Calculated properties

Task: estimate the PBE result for SrFeNO2 (P4/mmm) (+2% biaxial strain in the (001) plane).
Answer: V/N 11.8 Å³ per atom

Q: What does PBE give for intermetallic Mg10Al3Sn (Cm, #8)?
A: The V/N is 22.0 Å³ per atom.

Q: What does PBEsol give for neodymium mercury tin oxide (Nd2HgSnO6) (P4/mmm, #123)?
A: The V/N is 14.3 Å³ per atom.

Q: What does r2SCAN give for rock-salt CaO (Fm-3m)?
A: The V/N is 13.9 Å³ per atom.
As measured, it has a volume of 13.92 Å³/atom (300 K, diffraction).

Q: What does LDA give for MoAsF (R3m, #160) (uniaxially strained by +2.25% along [1-100])?
A: The V/N is 15.5 Å³ per atom.

Task: estimate the MACE-MPA-0 (machine-learned potential) result for HfTiGe2Si2 (C2) (-1.2% biaxial strain in the (001) plane).
Answer: V/N 15.7 Å³ per atom

Q: What does LDA give for barium scandium tantalum oxide (Ba2ScTaO6) (P4/mmm, #123)?
A: The V/N is 13.6 Å³ per atom.

Task: estimate the PBE result for AgIn2Au (Cmmm).
Answer: V/N 22.4 Å³ per atom

Task: estimate the LDA result for hexagonal boron nitride.
Answer: V/N 8.6 Å³ per atom
Measurements on it find a volume of 9.04 Å³/atom (diffraction).

Task: estimate the r2SCAN result for rutile-type iron difluoride.
Answer: V/N 12.0 Å³ per atom
Experiment gives it a volume of 12.17 Å³/atom (diffraction).

Task: estimate the MACE-MPA-0 (machine-learned potential) result for ordered Cd0.25Zn0.75O (I-42m, #121).
Answer: V/N 13.4 Å³ per atom

Task: estimate the RPBE result for AgCrSeTe (R3m, #160).
Answer: V/N 30.2 Å³ per atom